{"formula": "Be2TeS", "sg": "P-4m2", "xc": "DFT-PBE", "static dielectric constant": 8.5}
{"formula": "InAlN2", "sg": "P3m1", "case": "-1.5% biaxial strain in the (0001) plane", "xc": "DFT (LDA)", "remark": "doubtful", "static dielectric constant": 10.2}
{"formula": "sodium iodide NaI", "sg": "Fm-3m, #225", "measured": "static permittivity = 6.6 (4.2 K)", "xc": "PBE+D3(BJ)", "static dielectric constant": 6.8}
{"formula": "willemite-II N4Si3", "measured": "N4Si3 (amorphous): static permittivity = 7.5", "xc": "DFT-PBE", "static dielectric constant": 9.4}